| Formula | Space group | Case | Method | Result | experiment |
|---|---|---|---|---|---|
| orthorhombic NiIn | Cmcm | - | r2SCAN meta-GGA | energy of formation -0.06 eV per atom | NiIn (P6/mmm): formation enthalpy -47.35 kJ/mol (298.15 K, experimental value quoted from Schmid) |
| monoclinic Os3As2S4 | P2_1/c | - | HSE06 hybrid DFT | computed least direct gap 0.73 eV; computed band gap with spin-orbit coupling 0.54 eV | - |
| phenacite-type Li2MoO4 | - | neutral O vacancy defect (VO) | r2SCAN meta-GGA | change of the net moment by a vacancy 0.00 μB | - |
| trigonal Li2Ca2Sn2Te5 | P-3m1 | - | r2SCAN+rVV10 | volume 29.5 Å³ per atom | - |